With SevenNet-0 (machine-learned potential), we obtain for TiSiO4 (space group Fmmm, #69) a volume of 21.6 Å3/atom.

With vdW-DF-cx, we obtain for CoRh (space group R-3m, #166) (+2% uniaxial strain parallel to [11-20]) a magnetization M of 1.13 Bohr magnetons per atom.

Calculations on AlRuAuNi (space group Pmmm, #47) (pressure: 9 GPa) with DFT (LDA) yield a density of states N(E) averaged over approximately EF ± 0.2 eV of 0.818 states/eV per atom and a mean Fermi velocity ⟨vF⟩ of 2.615 10⁵ m/s.

Calculations on MnHfSr2O6 (space group P4/mmm, #123) with PW91 (remark: not the ground state; doubtful) yield a density of states N(E) averaged over approximately EF ± 0.2 eV of 0.147 states/eV per atom and a spin polarization around the Fermi energy of 74.75 %.

With DFT-PBEsol, we obtain for Ga2NP (space group P3m1) (remark: without LO-TO splitting) a highest Γ-point phonon frequency of 562 cm^-1.

Calculations on AgPt (space group Pm-3m, #221) with PET-OMat-S (machine-learned potential) yield a volume of 16.6 Å3/atom.

With GFN1-xTB (tight binding), we obtain for gamma-Si3N4 (pressure: 15 GPa) an enthalpy relative to the P63/m phase of -135.8 meV per atom.

Calculations on white tin (Sn) with DFT-PBE yield a density of states N(E) averaged over approximately EF ± 0.2 eV of 0.483 states/eV per atom and a mean Fermi velocity ⟨vF⟩ of 12.62 10⁵ m/s.

Calculations on Al2YScO6 (space group P-3m1, #164) with MACE-MPA-0 (machine-learned potential) yield a volume of 11.3 Å3/atom.

With DFT-PBEsol, we obtain for GeSi2O6 (space group C2, #5) (-2% (001) biaxial strain) a volume of 12.7 Å3/atom.

Calculations on PtZnSn8 (space group C222) with DFT-PBE yield a computed energy gap of 0.00 eV.

With HSE06@PBE, we obtain for Na3BiO4 (space group Cmmm) (-2.4% biaxial strain in the (001) plane, other dimensions held) a computed lowest direct band-gap energy E_dir of 2.554 eV. Experimentally, unstrained Na3BiO4 (monoclinic, P2/c) has a band gap of 2.61 eV (powder).

Calculations on a sheet of Nb3Se4 with DFT-PBE yield an average nearest-neighbour interatomic distance of 2.632 angstrom, a thickness d from the bottommost to the topmost atom of 11.28 angstrom, a unit-cell parameter a of 3.319 angstrom and an average distance from the Nb site to its 6 nearest neighbors of 2.685 angstrom.

Calculations on Au2PbS3 (space group Cc) with DFT-PBE yield a volume of 35.1 Å3/atom.

With PBE+D3(BJ), we obtain for MoWS2Se2 (space group P-6m2, #187) ((0001)-plane biaxial strain: +1%, cell clamped out of plane) an average nearest-neighbour interatomic distance of 2.476 angstrom, a minimum first-shell coordination distance d_min of Se of 2.529 angstrom and a maximum first-shell bond length around selenium of 2.529 angstrom.

Calculations on a sheet of InSe with DFT-PBEsol yield a computed energy gap of 1.64 eV.